Relaxed structures from a DFT study of Pd on Si's site in Si2CN4 (Aea2)

They can include metastable forms and reference structures, such as a clean host or a free molecule. Learned potentials proposed many of the starting structures, and made any amorphous part.

A periodic cell (C12N48PdSi23, charge -2, net moment 2 μB), relaxed in HSE06:
84
Lattice="10.9346 0 0 5.4673 -6.963 -7.2743 5.4673 6.963 -7.2743" pbc="T T T"
C 16.369 0.041 -14.361
C 10.82 -0.207 -13.707
N 10.728 0.838 -13.137
N 13.765 -1.146 -11.957
N 19.368 -1.18 -11.91
C 19.096 -0.012 -11.911
N 18.778 1.142 -11.854
C 13.657 0.046 -11.834
N 13.557 1.228 -11.654
Si 7.676 -4.14 -9.752
Si 13.171 -4.11 -9.719
Si 10.419 -2.807 -9.729
Si 15.908 -2.822 -9.716
Si 11.49 2.85 -9.726
Si 16.942 2.829 -9.726
Si 8.735 4.127 -9.709
Si 14.23 4.168 -9.703
N 10.764 -1.158 -9.525
N 16.2 -1.157 -9.478
C 10.943 0.028 -9.52
C 16.386 0.021 -9.496
N 11.117 1.214 -9.453
N 16.561 1.21 -9.465
N 17.106 -3.814 -9.147
N 11.656 -3.747 -8.973
N 8.924 -3.204 -8.982
N 14.375 -3.154 -8.973
N 7.522 3.156 -8.959
N 12.997 3.21 -8.957
N 10.257 3.792 -8.958
N 15.738 3.788 -8.961
Pd 5.832 -4.666 -7.277
Si 11.485 -4.101 -7.294
Si 8.726 -2.885 -7.289
Si 14.218 -2.778 -7.285
Si 7.696 2.774 -7.292
Si 13.15 2.842 -7.286
Si 15.93 4.13 -7.282
Si 10.401 4.171 -7.292
N 13.598 -1.18 -7.162
N 11.057 -5.733 -7.078
N 8.328 -1.228 -7.088
C 8.233 -0.037 -7.094
C 13.557 0.014 -7.109
N 8.15 1.165 -7.053
N 10.742 5.815 -7.051
N 13.495 1.212 -7.012
N 5.486 5.687 -7.03
N 10.304 -3.097 -6.556
N 8.886 3.793 -6.554
N 14.393 3.785 -6.562
N 7.673 -3.909 -6.507
N 13.006 -3.804 -6.548
N 15.679 -2.966 -6.512
N 6.169 3.067 -6.549
N 11.639 3.236 -6.542
Si 13.141 -4.158 -4.869
Si 7.697 -4.129 -4.86
Si 4.931 -2.804 -4.87
Si 10.417 -2.765 -4.87
Si 6.035 2.789 -4.861
Si 11.48 2.885 -4.857
Si 14.247 4.147 -4.895
Si 8.733 4.199 -4.886
N 10.778 -1.127 -4.605
C 10.926 0.063 -4.645
N 11.064 1.254 -4.639
C 5.452 -0.002 -4.507
N 5.72 1.17 -4.528
N 5.182 -1.163 -4.417
N 13.037 3.177 -4.177
N 10.254 3.879 -4.156
N 6.197 -3.701 -4.097
N 11.638 -3.728 -4.117
N 3.44 -3.257 -4.082
N 8.92 -3.131 -4.099
N 7.543 3.202 -4.124
N 4.818 3.776 -4.132
C 2.749 -0.017 -2.258
N 2.634 1.173 -2.284
N 2.865 -1.213 -2.192
C 8.229 0.025 -2.194
N 8.063 1.212 -2.194
N 8.386 -1.163 -2.145

A periodic cell (C12N48PdSi23, charge -3, net moment 1 μB), relaxed in HSE06 with forces of up to 0.11 eV/Å left:
84
Lattice="10.9346 0 0 5.4673 -6.963 -7.2743 5.4673 6.963 -7.2743" pbc="T T T"
C 16.379 0.053 -14.373
C 10.861 -0.23 -13.697
N 10.748 0.747 -13.021
N 19.348 -1.183 -11.915
N 13.812 -1.128 -11.934
C 19.097 -0.01 -11.927
N 18.783 1.145 -11.878
C 13.656 0.063 -11.821
N 13.519 1.239 -11.647
Si 7.69 -4.199 -9.762
Si 13.18 -4.09 -9.711
Si 15.943 -2.898 -9.685
Si 10.404 -2.801 -9.725
Si 16.929 2.78 -9.726
Si 11.477 2.869 -9.743
Si 8.71 4.108 -9.691
Si 14.233 4.169 -9.71
N 16.339 -1.237 -9.463
N 10.705 -1.14 -9.537
C 10.922 0.041 -9.533
C 16.439 -0.048 -9.498
N 11.131 1.221 -9.463
N 16.536 1.154 -9.492
N 17.099 -3.967 -9.183
N 11.662 -3.72 -8.97
N 8.916 -3.228 -8.981
N 14.389 -3.148 -8.965
N 7.511 3.106 -8.952
N 12.978 3.245 -8.961
N 15.728 3.744 -8.961
N 10.237 3.781 -8.946
Pd 5.866 -4.939 -7.358
Si 11.502 -4.079 -7.29
Si 8.714 -2.915 -7.283
Si 14.213 -2.699 -7.28
N 13.404 -1.151 -7.347
Si 7.692 2.759 -7.276
Si 13.143 2.859 -7.292
Si 15.937 4.137 -7.289
Si 10.389 4.178 -7.288
C 13.455 0.035 -7.203
N 11.098 -5.727 -7.093
N 8.356 -1.233 -7.105
C 8.246 -0.046 -7.081
N 5.509 5.687 -7.087
N 10.726 5.829 -7.065
N 8.156 1.157 -7.012
N 13.488 1.23 -7.025
N 10.308 -3.097 -6.555
N 14.392 3.796 -6.57
N 7.66 -3.918 -6.518
N 13.017 -3.769 -6.542
N 15.63 -2.666 -6.475
N 6.164 3.06 -6.542
N 11.636 3.257 -6.538
N 8.877 3.797 -6.544
Si 7.655 -4.117 -4.888
Si 13.143 -4.148 -4.872
Si 10.407 -2.781 -4.866
Si 4.9 -2.72 -4.86
Si 6.035 2.797 -4.852
Si 11.487 2.879 -4.853
Si 14.246 4.149 -4.901
Si 8.744 4.21 -4.871
C 10.938 0.046 -4.658
N 11.082 1.234 -4.69
N 10.787 -1.144 -4.589
N 5.737 1.177 -4.524
C 5.448 0.017 -4.388
N 5.171 -1.13 -4.189
N 13.046 3.173 -4.185
N 11.626 -3.754 -4.115
N 6.17 -3.666 -4.107
N 3.424 -3.256 -4.062
N 8.902 -3.133 -4.104
N 7.541 3.223 -4.117
N 4.816 3.785 -4.13
N 10.258 3.857 -4.143
N 2.778 1.137 -2.418
C 2.781 -0.052 -2.286
C 8.244 0.036 -2.197
N 8.035 1.217 -2.206
N 2.798 -1.248 -2.128
N 8.441 -1.147 -2.145

A periodic cell (C12N48PdSi23, net moment 2 μB), relaxed in HSE06:
84
Lattice="10.9346 0 0 5.4673 -6.963 -7.2743 5.4673 6.963 -7.2743" pbc="T T T"
C 16.364 0.026 -14.331
C 10.856 -0.15 -13.893
N 13.718 -1.204 -11.956
N 19.333 -1.186 -11.906
C 19.115 -0.004 -11.895
C 13.655 -0.011 -11.837
N 18.881 1.169 -11.835
N 13.577 1.175 -11.666
Si 13.161 -4.155 -9.72
Si 7.681 -4.126 -9.723
Si 10.44 -2.813 -9.729
Si 15.826 -2.696 -9.738
Si 11.49 2.826 -9.719
Si 16.979 2.886 -9.725
Si 8.774 4.184 -9.726
Si 14.22 4.15 -9.701
N 10.759 -1.172 -9.481
N 16.042 -1.054 -9.489
C 10.926 0.016 -9.486
C 16.366 0.1 -9.491
N 11.081 1.205 -9.439
N 16.673 1.252 -9.442
N 11.655 -3.774 -8.971
N 17.139 -3.56 -9.029
N 8.942 -3.235 -8.976
N 14.366 -3.179 -8.976
N 13.006 3.17 -8.958
N 7.542 3.256 -8.957
N 10.283 3.823 -8.97
N 15.742 3.805 -8.954
Pd 5.923 -4.511 -7.395
Si 11.48 -4.131 -7.292
Si 8.759 -2.863 -7.293
Si 14.192 -2.814 -7.296
Si 7.714 2.78 -7.309
Si 13.15 2.811 -7.283
Si 15.912 4.064 -7.272
Si 10.42 4.165 -7.289
N 11.035 -5.746 -7.057
N 8.274 -1.248 -7.091
N 13.708 -1.203 -7.074
C 8.201 -0.051 -7.132
C 13.612 -0.01 -7.063
N 8.125 1.149 -7.134
N 13.5 1.184 -7.001
N 5.459 5.667 -6.967
N 10.745 5.8 -7.008
N 10.307 -3.105 -6.551
N 7.733 -3.968 -6.515
N 13.003 -3.824 -6.547
N 15.691 -3.094 -6.548
N 6.186 3.073 -6.546
N 11.647 3.215 -6.535
N 8.911 3.76 -6.548
N 14.388 3.763 -6.541
N 5.304 -5.957 -6.249
Si 13.16 -4.144 -4.864
Si 4.977 -2.842 -4.881
Si 10.425 -2.765 -4.867
Si 6.024 2.772 -4.856
Si 11.47 2.863 -4.859
Si 14.235 4.145 -4.872
Si 8.725 4.151 -4.887
Si 7.732 -4.184 -4.833
N 5.319 -1.207 -4.573
N 10.758 -1.126 -4.598
C 5.477 -0.023 -4.585
C 10.901 0.063 -4.619
N 11.032 1.256 -4.582
N 5.623 1.169 -4.53
N 6.205 -3.78 -4.117
N 11.66 -3.711 -4.118
N 3.461 -3.2 -4.108
N 8.93 -3.162 -4.098
N 7.545 3.143 -4.126
N 13.019 3.159 -4.13
N 4.819 3.786 -4.133
N 10.26 3.872 -4.136
N 2.958 -1.109 -2.248
C 2.613 0.03 -2.163
C 8.221 -0.002 -2.178
N 8.082 1.189 -2.153
N 8.363 -1.191 -2.143
N 2.235 1.179 -2.028

A periodic cell (C12N48PdSi23, charge +2), relaxed in DD-RSH-CAM with forces of up to 0.16 eV/Å left:
84
Lattice="10.9346 0 0 5.4673 -6.963 -7.2743 5.4673 6.963 -7.2743" pbc="T T T"
C 16.391 0.008 -14.339
C 10.809 -0.116 -14.079
N 13.826 -1.203 -11.89
N 19.321 -1.169 -11.939
C 13.673 -0.024 -11.872
C 19.125 0.009 -11.932
N 18.938 1.185 -11.895
N 13.516 1.159 -11.81
Si 7.74 -4.154 -9.719
Si 13.138 -4.177 -9.71
Si 10.451 -2.786 -9.722
Si 15.814 -2.74 -9.736
Si 11.463 2.829 -9.686
Si 16.965 2.845 -9.713
Si 14.203 4.145 -9.685
Si 8.744 4.171 -9.701
N 10.747 -1.154 -9.468
N 16.154 -1.138 -9.464
C 10.927 0.025 -9.483
C 16.422 0.031 -9.503
N 11.103 1.201 -9.452
N 16.672 1.186 -9.499
N 17.179 -3.561 -8.956
N 8.943 -3.208 -8.967
N 11.655 -3.744 -8.942
N 14.396 -3.257 -8.935
N 7.514 3.239 -8.941
N 12.968 3.211 -8.936
N 15.707 3.727 -8.938
N 10.242 3.802 -8.944
Pd 5.954 -4.35 -7.298
Si 11.469 -4.157 -7.281
Si 8.77 -2.784 -7.319
Si 14.159 -2.796 -7.302
Si 7.69 2.806 -7.286
Si 13.112 2.814 -7.274
Si 15.858 4.009 -7.272
Si 10.404 4.162 -7.267
N 11.119 -5.779 -7.058
N 8.304 -1.208 -7.068
N 13.841 -1.177 -7.089
C 8.175 -0.018 -7.107
C 13.646 0.003 -7.089
N 8.031 1.159 -7.106
N 13.448 1.171 -7.058
N 16.22 5.702 -7.043
N 10.72 5.799 -7.03
N 7.656 -3.887 -6.521
N 12.975 -3.756 -6.519
N 10.227 -3.204 -6.515
N 15.712 -3.068 -6.515
N 6.18 3.147 -6.516
N 11.628 3.211 -6.51
N 8.903 3.747 -6.518
N 14.362 3.726 -6.51
N 5.333 -5.901 -6.45
Si 11.463 2.818 -4.852
Si 8.724 4.129 -4.859
Si 14.207 4.158 -4.853
Si 7.706 -4.184 -4.778
Si 13.147 -4.135 -4.849
Si 4.973 -2.792 -4.793
Si 10.409 -2.799 -4.845
Si 6 2.806 -4.838
N 10.734 -1.159 -4.662
C 10.93 0.015 -4.651
N 5.313 -1.173 -4.574
C 5.466 0.01 -4.598
N 5.612 1.188 -4.574
N 11.128 1.19 -4.593
N 6.186 -3.773 -4.094
N 11.648 -3.732 -4.095
N 3.446 -3.182 -4.097
N 8.915 -3.193 -4.078
N 7.509 3.176 -4.096
N 12.98 3.197 -4.085
N 4.784 3.787 -4.107
N 10.24 3.777 -4.096
N 2.906 -1.125 -2.223
C 2.621 0.019 -2.154
C 8.225 -0.012 -2.193
N 8.005 1.16 -2.184
N 8.461 -1.178 -2.149
N 2.302 1.182 -2.028

A periodic cell (C12N48PdSi23, charge +2), relaxed in DD-RSH-CAM with forces of up to 0.11 eV/Å left:
84
Lattice="10.9346 0 0 5.4673 -6.963 -7.2743 5.4673 6.963 -7.2743" pbc="T T T"
C 16.386 0.02 -14.343
C 10.857 -0.209 -13.786
N 10.921 0.929 -13.347
N 19.33 -1.179 -11.953
N 13.814 -1.192 -11.928
C 13.683 -0.012 -11.933
C 19.119 0 -11.936
N 13.529 1.174 -11.921
N 18.915 1.172 -11.893
Si 15.783 -2.664 -9.767
Si 13.146 -4.155 -9.711
Si 7.731 -4.139 -9.734
Si 10.447 -2.781 -9.732
Si 11.459 2.849 -9.699
Si 16.968 2.874 -9.723
Si 8.746 4.203 -9.714
Si 14.205 4.162 -9.669
N 10.717 -1.141 -9.483
N 16.16 -1.088 -9.465
C 10.907 0.039 -9.5
C 16.415 0.08 -9.498
N 11.088 1.216 -9.475
N 16.668 1.233 -9.483
N 11.652 -3.734 -8.957
N 17.143 -3.537 -9.023
N 8.937 -3.218 -8.964
N 14.386 -3.211 -8.963
N 10.247 3.839 -8.955
N 12.97 3.205 -8.941
N 7.516 3.278 -8.946
N 15.716 3.752 -8.93
Pd 5.923 -4.591 -7.425
Si 11.491 -4.145 -7.292
Si 8.81 -2.772 -7.31
Si 14.214 -2.827 -7.288
Si 7.706 2.807 -7.305
Si 13.114 2.782 -7.282
Si 15.859 3.959 -7.264
Si 10.411 4.176 -7.274
N 11.106 -5.767 -7.08
N 8.288 -1.214 -7.064
N 13.862 -1.196 -7.078
C 8.176 -0.02 -7.121
C 13.658 -0.023 -7.087
N 8.05 1.157 -7.143
N 13.45 1.151 -7.059
N 10.713 5.81 -7.016
N 5.308 5.653 -6.942
N 7.666 -3.851 -6.501
N 12.99 -3.778 -6.533
N 10.263 -3.186 -6.523
N 15.707 -3.217 -6.529
N 6.197 3.13 -6.519
N 11.632 3.215 -6.522
N 14.366 3.707 -6.519
N 8.906 3.754 -6.534
Si 13.157 -4.136 -4.859
Si 4.961 -2.837 -4.871
Si 11.467 2.829 -4.86
Si 8.723 4.131 -4.879
Si 14.217 4.146 -4.863
Si 7.717 -4.152 -4.759
Si 10.421 -2.783 -4.849
Si 6.014 2.776 -4.837
N 5.287 -1.195 -4.65
N 10.72 -1.137 -4.665
C 5.466 -0.02 -4.647
C 10.909 0.037 -4.649
N 5.635 1.162 -4.594
N 11.091 1.215 -4.58
N 6.198 -3.746 -4.094
N 11.66 -3.712 -4.103
N 3.448 -3.178 -4.093
N 8.932 -3.179 -4.059
N 7.52 3.176 -4.105
N 13.009 3.157 -4.111
N 4.797 3.775 -4.117
N 10.248 3.82 -4.121
N 2.861 -1.065 -2.222
C 8.225 0.007 -2.182
N 8.03 1.182 -2.17
N 8.443 -1.164 -2.132
C 2.513 0.054 -2.093
N 2.118 1.209 -1.902

A periodic cell (C12N48PdSi23, charge +1, net moment 1 μB), relaxed in DD-RSH-CAM with forces of up to 0.17 eV/Å left:
84
Lattice="10.9346 0 0 5.4673 -6.963 -7.2743 5.4673 6.963 -7.2743" pbc="T T T"
C 16.385 0.012 -14.351
C 10.836 -0.116 -13.88
N 10.855 1.016 -13.434
N 13.793 -1.207 -11.921
N 19.311 -1.18 -11.928
C 13.67 -0.022 -11.876
C 19.109 0 -11.927
N 18.891 1.17 -11.883
N 13.552 1.161 -11.783
Si 15.804 -2.683 -9.761
Si 13.143 -4.169 -9.716
Si 7.722 -4.145 -9.749
Si 10.436 -2.794 -9.731
Si 11.466 2.829 -9.693
Si 16.957 2.886 -9.717
Si 14.198 4.146 -9.699
Si 8.748 4.19 -9.712
N 10.73 -1.156 -9.492
N 16.092 -1.075 -9.494
C 10.91 0.025 -9.494
C 16.389 0.087 -9.507
N 16.679 1.233 -9.472
N 11.083 1.202 -9.447
N 11.653 -3.74 -8.957
N 17.176 -3.511 -8.999
N 8.929 -3.228 -8.973
N 14.401 -3.241 -8.955
N 10.25 3.82 -8.955
N 12.978 3.189 -8.944
N 7.513 3.275 -8.948
N 15.711 3.781 -8.946
Pd 5.954 -4.515 -7.32
Si 11.471 -4.143 -7.292
Si 8.743 -2.822 -7.308
Si 14.205 -2.832 -7.291
Si 7.689 2.805 -7.302
Si 13.137 2.796 -7.282
Si 15.882 4.09 -7.269
Si 10.411 4.162 -7.276
N 11.101 -5.774 -7.091
N 8.305 -1.214 -7.114
N 13.873 -1.198 -7.08
C 8.182 -0.025 -7.148
C 13.669 -0.021 -7.087
N 8.05 1.157 -7.147
N 13.458 1.15 -7.058
N 5.307 5.72 -6.98
N 10.724 5.8 -7.022
N 7.623 -3.891 -6.522
N 12.977 -3.772 -6.531
N 10.236 -3.19 -6.532
N 15.713 -3.173 -6.514
N 6.18 3.138 -6.536
N 11.639 3.205 -6.53
N 8.908 3.745 -6.532
N 14.377 3.726 -6.529
Si 13.148 -4.141 -4.856
Si 10.4 -2.795 -4.863
Si 6.005 2.788 -4.862
Si 11.466 2.825 -4.868
Si 8.717 4.133 -4.878
Si 14.218 4.152 -4.876
Si 7.693 -4.19 -4.809
Si 4.97 -2.837 -4.84
N 10.716 -1.145 -4.674
C 10.899 0.03 -4.662
N 5.298 -1.195 -4.626
C 5.468 -0.017 -4.638
N 5.629 1.165 -4.601
N 11.079 1.209 -4.598
N 6.192 -3.768 -4.084
N 11.649 -3.711 -4.106
N 3.445 -3.187 -4.094
N 8.909 -3.194 -4.095
N 7.516 3.164 -4.109
N 13.004 3.16 -4.129
N 4.791 3.772 -4.118
N 10.246 3.805 -4.119
N 8.383 -1.183 -2.192
N 2.906 -1.086 -2.244
C 8.198 -0.009 -2.211
N 8.02 1.17 -2.181
C 2.56 0.038 -2.146
N 2.176 1.19 -1.991

A periodic cell (C12N48PdSi23, charge -2, net moment 2 μB), relaxed in DD-RSH-CAM:
84
Lattice="10.9346 0 0 5.4673 -6.963 -7.2743 5.4673 6.963 -7.2743" pbc="T T T"
C 16.375 0.037 -14.378
C 10.819 -0.25 -13.74
N 10.766 0.795 -13.193
N 13.805 -1.136 -11.959
N 19.384 -1.169 -11.947
C 13.663 0.048 -11.858
C 19.118 -0.006 -11.943
N 18.81 1.144 -11.892
N 13.534 1.222 -11.706
Si 7.679 -4.125 -9.746
Si 13.172 -4.112 -9.705
Si 10.421 -2.804 -9.718
Si 15.901 -2.823 -9.717
Si 16.939 2.82 -9.713
Si 11.477 2.853 -9.716
Si 8.725 4.136 -9.69
Si 14.228 4.162 -9.686
N 16.169 -1.151 -9.507
N 10.746 -1.148 -9.542
C 10.944 0.028 -9.536
C 16.391 0.013 -9.52
N 11.139 1.204 -9.477
N 16.606 1.187 -9.493
N 17.122 -3.77 -9.146
N 11.663 -3.732 -8.955
N 8.937 -3.214 -8.963
N 14.385 -3.179 -8.952
N 7.503 3.186 -8.938
N 12.974 3.236 -8.94
N 15.715 3.735 -8.939
N 10.237 3.774 -8.937
Pd 5.85 -4.617 -7.267
Si 11.486 -4.105 -7.282
Si 8.741 -2.87 -7.275
Si 14.207 -2.775 -7.272
Si 7.691 2.781 -7.281
Si 13.134 2.841 -7.278
Si 15.918 4.089 -7.27
Si 10.394 4.17 -7.28
N 13.62 -1.168 -7.188
N 11.093 -5.75 -7.1
N 8.399 -1.199 -7.113
C 8.258 -0.021 -7.114
C 13.542 0.014 -7.138
N 8.133 1.169 -7.077
N 13.442 1.203 -7.052
N 5.441 5.646 -7.056
N 10.721 5.821 -7.073
N 7.666 -3.834 -6.472
N 12.989 -3.778 -6.527
N 10.3 -3.127 -6.532
N 15.637 -2.986 -6.471
N 6.174 3.066 -6.525
N 11.636 3.251 -6.525
N 14.392 3.744 -6.541
N 8.886 3.784 -6.535
Si 13.145 -4.151 -4.857
Si 10.422 -2.776 -4.854
Si 14.244 4.147 -4.889
Si 8.727 4.198 -4.872
Si 7.697 -4.111 -4.846
Si 4.918 -2.794 -4.849
Si 6.03 2.789 -4.843
Si 11.477 2.878 -4.849
C 10.938 0.052 -4.658
N 11.107 1.231 -4.654
N 10.762 -1.127 -4.624
C 5.455 0.004 -4.51
N 5.734 1.166 -4.526
N 5.178 -1.147 -4.431
N 13.026 3.198 -4.163
N 6.192 -3.691 -4.082
N 11.648 -3.725 -4.096
N 3.434 -3.251 -4.056
N 8.933 -3.151 -4.072
N 7.527 3.223 -4.102
N 4.806 3.763 -4.114
N 10.237 3.843 -4.143
C 2.741 -0.006 -2.257
N 2.59 1.174 -2.278
N 2.893 -1.191 -2.2
N 8.426 -1.152 -2.167
C 8.236 0.024 -2.21
N 8.042 1.2 -2.212

A periodic cell (C12N48PdSi23, charge -3, net moment 1 μB), relaxed in DD-RSH-CAM:
84
Lattice="10.9346 0 0 5.4673 -6.963 -7.2743 5.4673 6.963 -7.2743" pbc="T T T"
C 16.383 0.043 -14.388
C 10.843 -0.294 -13.689
N 10.782 0.693 -13.051
N 19.346 -1.177 -11.951
C 19.11 -0.007 -11.954
N 13.832 -1.121 -11.939
C 13.659 0.063 -11.854
N 18.816 1.146 -11.906
N 13.51 1.233 -11.712
Si 7.686 -4.171 -9.749
Si 13.177 -4.101 -9.7
Si 15.924 -2.882 -9.689
Si 10.411 -2.798 -9.719
Si 16.935 2.789 -9.716
Si 11.472 2.866 -9.732
Si 8.712 4.117 -9.678
Si 14.229 4.162 -9.694
N 10.716 -1.136 -9.555
N 16.259 -1.204 -9.493
C 10.935 0.037 -9.549
C 16.424 -0.032 -9.519
N 11.149 1.21 -9.486
N 16.589 1.155 -9.51
N 17.11 -3.895 -9.184
N 11.665 -3.716 -8.958
N 8.934 -3.23 -8.967
N 14.387 -3.172 -8.949
N 7.498 3.148 -8.93
N 12.962 3.258 -8.941
N 15.71 3.71 -8.944
N 10.228 3.763 -8.925
Pd 5.869 -4.893 -7.349
Si 11.501 -4.093 -7.284
Si 8.737 -2.889 -7.273
Si 14.2 -2.716 -7.27
N 13.449 -1.148 -7.34
Si 7.689 2.773 -7.266
Si 13.124 2.854 -7.281
Si 15.919 4.09 -7.276
Si 10.385 4.175 -7.274
C 13.453 0.031 -7.214
N 11.12 -5.747 -7.11
N 8.438 -1.194 -7.136
C 8.279 -0.022 -7.108
N 13.434 1.221 -7.059
N 5.451 5.642 -7.097
N 10.714 5.829 -7.084
N 8.142 1.169 -7.043
N 7.663 -3.827 -6.485
N 13 -3.765 -6.528
N 10.316 -3.12 -6.539
N 6.17 3.061 -6.52
N 11.63 3.264 -6.518
N 14.389 3.747 -6.544
N 8.878 3.793 -6.528
N 15.594 -2.723 -6.447
Si 7.666 -4.096 -4.878
Si 13.152 -4.144 -4.863
Si 10.415 -2.789 -4.857
Si 14.236 4.146 -4.891
Si 8.734 4.21 -4.861
Si 4.898 -2.733 -4.845
Si 6.031 2.799 -4.836
Si 11.482 2.874 -4.839
C 10.942 0.04 -4.667
N 11.111 1.219 -4.687
N 10.767 -1.14 -4.614
N 5.738 1.18 -4.516
C 5.453 0.022 -4.413
N 5.18 -1.121 -4.247
N 13.036 3.187 -4.17
N 6.177 -3.662 -4.088
N 11.643 -3.743 -4.099
N 8.925 -3.153 -4.075
N 7.527 3.237 -4.097
N 4.803 3.776 -4.118
N 10.237 3.83 -4.134
N 3.428 -3.26 -4.039
N 2.716 1.146 -2.386
C 2.776 -0.035 -2.282
N 2.847 -1.225 -2.152
N 8.458 -1.145 -2.168
C 8.244 0.028 -2.214
N 8.022 1.2 -2.225

A periodic cell (C12N48PdSi23, charge -2), relaxed in DD-RSH-CAM with forces of up to 0.16 eV/Å left:
84
Lattice="10.9346 0 0 5.4673 -6.963 -7.2743 5.4673 6.963 -7.2743" pbc="T T T"
C 16.375 0.033 -14.373
C 10.853 -0.219 -13.735
N 10.863 0.855 -13.24
N 13.807 -1.15 -11.954
N 19.38 -1.169 -11.947
C 19.125 -0.003 -11.941
N 18.835 1.15 -11.889
C 13.664 0.034 -11.849
N 13.534 1.205 -11.693
Si 7.678 -4.108 -9.727
Si 13.17 -4.118 -9.706
Si 10.427 -2.804 -9.719
Si 15.888 -2.799 -9.714
Si 16.946 2.835 -9.711
Si 11.479 2.853 -9.723
Si 8.735 4.147 -9.692
Si 14.225 4.158 -9.691
N 10.754 -1.149 -9.544
N 16.125 -1.123 -9.529
C 10.947 0.028 -9.537
C 16.375 0.035 -9.523
N 11.135 1.205 -9.478
N 16.619 1.203 -9.48
N 17.132 -3.706 -9.103
N 11.663 -3.736 -8.957
N 8.948 -3.213 -8.96
N 14.38 -3.179 -8.958
N 7.509 3.2 -8.936
N 12.976 3.23 -8.941
N 10.244 3.779 -8.936
N 15.719 3.752 -8.936
Pd 5.85 -4.648 -7.348
Si 11.49 -4.109 -7.282
Si 8.743 -2.885 -7.267
Si 14.199 -2.777 -7.274
Si 7.691 2.774 -7.282
Si 13.131 2.833 -7.278
Si 15.909 4.089 -7.261
Si 10.396 4.168 -7.275
N 13.587 -1.172 -7.215
N 11.096 -5.754 -7.099
N 8.391 -1.213 -7.097
C 8.248 -0.036 -7.112
C 13.529 0.011 -7.147
N 8.119 1.156 -7.089
N 10.719 5.818 -7.063
N 13.449 1.201 -7.044
N 5.406 5.648 -6.991
N 7.687 -3.884 -6.486
N 12.991 -3.787 -6.525
N 10.312 -3.122 -6.534
N 15.626 -2.981 -6.484
N 6.173 3.069 -6.529
N 11.635 3.244 -6.52
N 14.387 3.733 -6.533
N 8.889 3.771 -6.536
Si 7.696 -4.134 -4.857
Si 13.148 -4.147 -4.855
Si 4.924 -2.802 -4.865
Si 10.417 -2.777 -4.856
Si 14.238 4.146 -4.882
Si 8.726 4.186 -4.875
Si 6.028 2.787 -4.846
Si 11.477 2.876 -4.843
C 10.937 0.051 -4.651
N 10.751 -1.126 -4.617
N 11.116 1.23 -4.644
C 5.458 0 -4.522
N 5.715 1.169 -4.534
N 5.201 -1.155 -4.444
N 6.195 -3.701 -4.09
N 11.65 -3.719 -4.096
N 3.439 -3.246 -4.058
N 8.931 -3.163 -4.075
N 7.526 3.212 -4.103
N 13.018 3.205 -4.143
N 4.804 3.763 -4.115
N 10.234 3.835 -4.135
N 2.549 1.182 -2.265
N 2.908 -1.176 -2.198
N 8.417 -1.158 -2.177
C 2.731 0.006 -2.25
C 8.229 0.018 -2.214
N 8.04 1.195 -2.211

A periodic cell (C12N48PdSi23, net moment 2 μB), relaxed in DD-RSH-CAM with forces of up to 0.17 eV/Å left:
84
Lattice="10.9346 0 0 5.4673 -6.963 -7.2743 5.4673 6.963 -7.2743" pbc="T T T"
C 16.377 0.025 -14.358
C 10.84 -0.146 -13.833
N 10.839 0.976 -13.408
N 13.813 -1.189 -11.912
N 19.338 -1.179 -11.929
C 13.677 -0.002 -11.851
C 19.117 -0.004 -11.925
N 18.87 1.16 -11.874
N 13.549 1.175 -11.733
Si 13.149 -4.151 -9.715
Si 7.73 -4.137 -9.74
Si 10.437 -2.794 -9.724
Si 15.808 -2.691 -9.749
Si 11.483 2.841 -9.71
Si 16.964 2.884 -9.709
Si 8.757 4.172 -9.709
Si 14.22 4.154 -9.694
N 10.74 -1.15 -9.514
N 16.138 -1.087 -9.483
C 10.928 0.03 -9.513
C 16.405 0.08 -9.501
N 11.11 1.206 -9.463
N 16.669 1.232 -9.474
N 11.656 -3.739 -8.955
N 17.157 -3.559 -9.012
N 8.937 -3.224 -8.96
N 14.382 -3.205 -8.962
N 12.986 3.209 -8.942
N 7.521 3.258 -8.939
N 10.259 3.808 -8.95
N 15.725 3.78 -8.934
Pd 5.902 -4.564 -7.372
Si 11.482 -4.128 -7.284
Si 8.762 -2.855 -7.269
Si 14.202 -2.819 -7.279
Si 7.698 2.789 -7.291
Si 13.142 2.812 -7.28
Si 15.904 4.092 -7.256
Si 10.412 4.168 -7.277
N 11.087 -5.76 -7.09
N 8.359 -1.215 -7.107
N 13.771 -1.191 -7.113
C 8.226 -0.031 -7.136
C 13.617 -0.011 -7.102
N 8.094 1.156 -7.134
N 13.452 1.17 -7.054
N 10.724 5.81 -7.04
N 5.382 5.678 -6.943
N 7.69 -3.898 -6.499
N 12.988 -3.791 -6.529
N 15.67 -3.153 -6.519
N 10.297 -3.14 -6.529
N 6.182 3.096 -6.531
N 11.645 3.228 -6.521
N 14.387 3.728 -6.526
N 8.908 3.756 -6.53
Si 13.157 -4.146 -4.855
Si 4.962 -2.846 -4.873
Si 10.422 -2.782 -4.854
Si 6.014 2.775 -4.853
Si 11.475 2.846 -4.859
Si 8.721 4.153 -4.874
Si 14.231 4.15 -4.877
Si 7.713 -4.167 -4.836
N 5.265 -1.192 -4.615
N 10.74 -1.131 -4.63
C 5.465 -0.021 -4.617
C 10.919 0.044 -4.643
N 5.653 1.158 -4.562
N 11.094 1.226 -4.603
N 6.206 -3.743 -4.093
N 11.664 -3.707 -4.096
N 3.455 -3.213 -4.084
N 8.934 -3.183 -4.082
N 7.522 3.175 -4.11
N 13.012 3.177 -4.123
N 4.796 3.762 -4.112
N 10.247 3.817 -4.116
N 8.408 -1.169 -2.181
N 2.924 -1.111 -2.248
C 2.602 0.025 -2.178
C 8.219 0.005 -2.207
N 8.037 1.184 -2.186
N 2.242 1.18 -2.058
